CaMg$_{2}$NiSe$_{4}$ (space group Fmmm, no. 69)
functional: r2SCAN meta-GGA
volume: 21 Å3/atom

Cs$_{2}$NaFeI$_{6}$ (space group P$\bar{3}$m1, no. 164)
functional: PET-OMat-S (machine-learned potential)
shear modulus (VRH average): 2.45 GPa
VRH-averaged elastic modulus E: 6.25 GPa
C11: 13.96 GPa
C12: 4.81 GPa
C13: -0.65 GPa
C33: 9.68 GPa

Zr2Pt6B (space group Fm-3m)
functional: optB88-vdW
DOS near E$_{F}$ (about ±0.2 eV): 1.112 states/eV per atom

GaBP2 (space group P3m1)
functional: DFT (PBEsol)
lowest q = 0 optical phonon frequency ν$_{opt}$ (minus sign if imaginary): 66.90 cm-1

LaIn$_{2}$BiTe$_{4}$ (space group P2/m, no. 10)
functional: PET-OMat-S (machine-learned potential)
volume: 37 Å3/atom

wurtzite mercuric selenide
functional: SCAN
volume: 29 Å3/atom
observed: HgSe (F-43m): volume = 28.15 Å³/atom (diffraction)

MgGeAl$_{2}$In$_{2}$O$_{8}$ (space group Cm, no. 8)
functional: MACE-MPA-0 (machine-learned potential)
B$_{0}$: 129 GPa

In$_{4}$NP$_{2}$As (space group C2, no. 5)
functional: DFT (PBEsol)
energy per atom referenced to the Pmm2-ordered phase with 29% unlike pairs: -27.83 meV atom⁻¹

Y$_{2}$Zr$_{2}$Se$_{3}$S$_{3}$ (space group Pm, no. 6)
functional: BEEF-vdW
remark: doubtful
DOS near E$_{F}$ (about ±0.2 eV): 0.283 states/eV per atom

NbCu$_{2}$ (space group I4/mmm, no. 139), on the lattice of MoCu2
functional: r2SCAN meta-GGA
Debye temperature from elastic constants: 385.0 K

NbMoIr$_{6}$ (space group P$\bar{6}$m2, no. 187)
functional: DFT-LDA
remark: doubtful: the average over energy may be far from the value at the Fermi level itself, and can even change the other way
DOS near E$_{F}$ (about ±0.2 eV): 0.495 states/eV per atom

SbOI3 (space group C2/m)
functional: BEEF-vdW
DOS near E$_{F}$ (about ±0.2 eV): 0.510 states/eV per atom

CaCdOS (space group P6$_{3}$mc, no. 186), +1.5% uniaxial strain along [0001]
functional: r2SCAN meta-GGA
directional harmonic mean hole mass ⟨1/m$_{h}$*⟩⁻¹: 0.563 m0

ordered HfSe$_{1.75}$Te$_{0.25}$ (space group P3m1, no. 156)
functional: TPSS
DOS near E$_{F}$ (about ±0.4 eV): 0.182 states/eV per atom

RuTiTaO$_{6}$ (space group P4$_{2}$nm, no. 102), -1.5% biaxial strain in the (001) plane, other dimensions held
functional: r2SCAN meta-GGA
highest spin magnetic moment among all atomic sites: 0.814 Bohr magnetons
E$_{strain}$: 9.430 meV atom⁻¹
average in-plane stress (σ$_{xx}$ + σ$_{yy}$)/2 (tensile > 0): -8.825 GPa

Cr$_{2}$Rh$_{3}$ (space group I4/mmm, no. 139), +2.25% shear strain between [110] and [001]
functional: PBEsol+DMFT
highest long-lived on-site d-electron moment in the paramagnetic (PM) phase: 0.664 Bohr magnetons
maximum instantaneous local moment of a d shell: 2.215 Bohr magnetons
m*/m$_{band}$: 1.496

rock-salt YN (space group Fm-3m), +1.5% uniaxial strain along [001], other dimensions held
functional: MS2
E$_{strain}$: 2.994 meV atom⁻¹
longitudinal stress in uniaxial tension (+) or compression (−): 4.599 GPa

CoPd$_{3}$Ni$_{4}$ (space group I4/mmm, no. 139)
functional: EAM (force field)
B$_{0}$: 154 GPa

Ti$_{3}$Pt$_{3}$Ge$_{2}$Si (space group Imm2, no. 44), -0.8% biaxial strain in the (001) plane
functional: r2SCAN meta-GGA
volume: 17 Å3/atom

HgInAs (space group C2/m, no. 12), on the lattice of HgInSb
functional: TM
DOS near E$_{F}$ (about ±0.2 eV): 0.431 states/eV per atom

Ca$_{2}$AuO$_{2}$Cl (space group R$\bar{3}$m, no. 166)
functional: DFT-LDA
lowest q = 0 optical phonon frequency ν$_{opt}$ (minus sign if imaginary): 79.23 cm-1
average high-frequency dielectric constant: 4.417
directionally averaged long-wavelength refractive index: 2.102
birefringence Δn (n$_{e}$ − n$_{o}$): -0.121

CsBiS$_{2}$ (space group R3m, no. 160)
functional: r2SCAN meta-GGA
Debye temperature from elastic constants: 208.2 K

VFe$_{2}$Ge (space group I4/mmm, no. 139)
functional: PET-OMat-S (machine-learned potential)
B$_{0}$: 230 GPa

As$_{4}$Te$_{5}$ (space group P2$_{1}$/m, no. 11)
functional: evGW@r2SCAN
computed smallest valence-to-conduction band gap at the same k-point: 1.683 eV